Calculated properties

With DFT (PBEsol), we obtain for NbTi3Si3Ge [Pm] a volume per atom of 15 Å³ per atom.
Experimentally, FeS (P-62c) has a volume of 15.08 Å³/atom (294 K, diffraction). With DFT (PBE), we obtain for FeS (ferrous sulfide) [I-4m2] a volume per atom of 17 Å³ per atom.